DFT results

Calculations on CaCu2P2 [No. 164] with DFT-PBEsol (remark: without LO-TO splitting) yield a highest optical phonon frequency at Γ of 322 cm^-1. With DFT-PBEsol, we obtain for CsScS2 [No. 194] (remark: without LO-TO splitting) a highest optical phonon frequency at Γ of 357 cm^-1. With DFT-r2SCAN, we obtain for GaSc2BP4 [No. 6] (remark: without LO-TO splitting) a highest optical phonon frequency at Γ of 623 cm^-1. Calculations on LaNiO4 [No. 2] (+2% uniaxial deformation along [001]) with DFT-PBEsol (remark: without LO-TO splitting) yield a highest optical phonon frequency at Γ of 893 cm^-1. Calculations on Cs2RbRhCl6 [Fm-3m] (+4.5% shear strain between [110] and [001]) with DFT-PBEsol (remark: without LO-TO splitting) yield a highest optical phonon frequency at Γ of 331 cm^-1. With Stillinger-Weber (force field), we obtain for Zn2Cd2SeTe3 [No. 5] (remark: without LO-TO splitting) a highest optical phonon frequency at Γ of 298 cm^-1. Calculations on CdI2-type silicon(IV) sulfide ((0001) biaxial strain, ε∥ = +3%, ε⊥ = 0) with HSE06+D3 (remark: without LO-TO splitting) yield a highest optical phonon frequency at Γ of 561 cm^-1. In experiments on unstrained SiS2 (bulk chain structure of edge-sharing tetrahedra, Ibam), the highest zone-centre phonon is 630 cm⁻¹ (Raman). With DFT-PBEsol, we obtain for AgCu2PS4 [No. 31] (+1.6% equibiaxial strain in (001)) (remark: without LO-TO splitting) a highest optical phonon frequency at Γ of 483 cm^-1. Calculations on Ti3FeAl4 [P4/mmm] with PET-OMat-S (machine-learned potential) (remark: without LO-TO splitting) yield a highest optical phonon frequency at Γ of 333 cm^-1. With DFT-PBEsol, we obtain for InAl4N5 [No. 44] (-1% equibiaxial strain in (001)) (remark: without LO-TO splitting) a highest optical phonon frequency at Γ of 779 cm^-1. With SG4, we obtain for MgAg2SiTe4 [I-42m] (-2% biaxial strain in the (100) plane) (remark: without LO-TO splitting) a highest optical phonon frequency at Γ of 353 cm^-1. With r2SCAN+D3(BJ), we obtain for MgAu2F8 [No. 12] (-4.5% equibiaxial strain in (001)) (remark: without LO-TO splitting) a highest optical phonon frequency at Γ of 681 cm^-1. With DFT-HSE06, we obtain for InGa3PBi3 [No. 25] (in the InGa3PSb3 lattice) (remark: without LO-TO splitting) a highest optical phonon frequency at Γ of 316 cm^-1. Calculations on YCrF6 [No. 148] with DFT-HSE06 (remark: without LO-TO splitting) yield a highest optical phonon frequency at Γ of 649 cm^-1. With rVV10, we obtain for HfVTi2S8 [No. 156] (remark: without LO-TO splitting) a highest optical phonon frequency at Γ of 361 cm^-1. With DFT-r2SCAN, we obtain for AgCuAl2Se4 [I-42m] (remark: without LO-TO splitting) a highest optical phonon frequency at Γ of 386 cm^-1. With PET-OMat-S (machine-learned potential), we obtain for YNi3Al2 [No. 65] (remark: without LO-TO splitting) a highest optical phonon frequency at Γ of 448 cm^-1. With DFT-PBEsol, we obtain for Ge7Sn [No. 8] (remark: without LO-TO splitting) a highest optical phonon frequency at Γ of 277 cm^-1. Experimentally, Ge0.875Sn0.125 (alloy, diamond cubic, biaxially strained, Fd-3m) has a highest zone-centre phonon of 295 cm⁻¹ (film, 125 K, Raman spectroscopy). With EAM (force field), we obtain for 2H-metallic silver (-2% equibiaxial strain in (11-20)) (remark: without LO-TO splitting) a highest optical phonon frequency at Γ of 188 cm^-1. With DFT-HSE06, we obtain for InB3Sb2As2 [No. 38] (remark: without LO-TO splitting) a highest optical phonon frequency at Γ of 626 cm^-1. With DFT-r2SCAN, we obtain for ScInSnAl [Pmmm] (remark: without LO-TO splitting) a highest optical phonon frequency at Γ of 228 cm^-1. With DFT-r2SCAN, we obtain for Sn3Si7 [No. 119] (+3% uniaxial deformation along [110]) (remark: without LO-TO splitting) a highest optical phonon frequency at Γ of 454 cm^-1. Calculations on Sn2OFBr [Cmme] (+3.6% shear strain between [010] and [001]) with r2SCAN+D3(BJ)-ATM (remark: without LO-TO splitting) yield a highest optical phonon frequency at Γ of 430 cm^-1. With PET-OMat-S (machine-learned potential), we obtain for CaLaPd2Sb2 [P-3m1] (on the lattice of BaLaPd2Sb2) (remark: without LO-TO splitting) a highest optical phonon frequency at Γ of 172 cm^-1.